Within N12-SX, ordered Mg0.25Zn0.75S [P-4m2] (same cell size and shape as CdZn3S4) is found to have a computed bandgap of 3.63 eV. In experiments on Mg0.25Zn0.75S (alloy, P63mc), the band gap is 3.95 eV (film, 300 K, optical transmission).
AsCdHfN [R-3m] was studied in hybrid DFT (HSE06), where its computed bandgap equals 0.00 eV.